Simulation summary

Compound  Space group  System  Method  Remark  Result  expt.
cubic Mn2CoAl intermetallic  F-43m, no. 216  +0.5% strain applied along the [001] axis  mBJ  -  net magnetic moment μ 1.97 μB/atom  unstrained Mn2CoAl (F-43m): saturation moment per atom 0.515 μB (polycrystal, 5 K, SQUID VSM magnetisation)
tetragonal MnOsAl intermetallic  P4/nmm, no. 129  -2% strain applied along the [100] axis  PBEsol+SOC  -  DOS within ~0.2 eV of E_F 0.858 states/eV per atom  -
tetragonal Sb2O2Se  I4/mmm, no. 139  -  SCAN  doubtful: it includes the strain energy of another functional's geometry  formation energy -0.91 eV per atom  -
rhombohedral yttrium aluminum oxide YAlO3  R3c, no. 161  using the BiAlO3 cell parameters  LDA  -  theoretical lowest direct bandgap 5.101 eV  -
hexagonal molybdenum phosphide MoP  P-6m2, no. 187  -  PBEsol  -  basal-plane resistivity due to electron-phonon scattering at 300 K 11.41 μΩ·cm; phonon resistivity ρ_ph parallel to c at T = 300 K 8.332 μΩ·cm; electron-phonon mass enhancement parameter λ 0.268; electron mean free path at 300 K 11.23 nm  -
rhombohedral InGa3Sb2As2  R3m, no. 160  -  PET-OMat-S (machine-learned potential)  -  Voigt–Reuss–Hill shear modulus 28.04 GPa; modulus of elasticity (Hill average) 70.38 GPa; second-order elastic constant C11 90.25 GPa; second-order elastic constant C12 29.76 GPa; second-order elastic constant C13 23.02 GPa; second-order elastic constant C33 99.03 GPa  -
orthorhombic Ta5W3 intermetallic  Cmmm, no. 65  -  r2SCAN  -  ρ(300 K) 11.5 μΩ·cm  -
rhombohedral In2AsSb  R3m, no. 160  -  PET-MAD-S 1.6 (machine-learned potential)  -  formation energy -0.29 eV per atom  -